DFT results

Calculations on cubic sodium niobate with DFT-PBEsol yield a volume of 12 Å³/atom. In experiments on it, the volume is 12.24 Å³/atom (diffraction). Calculations on MoCoSi in F$\bar{4}$3m, No. 216 with WC yield a volume of 14 Å³/atom.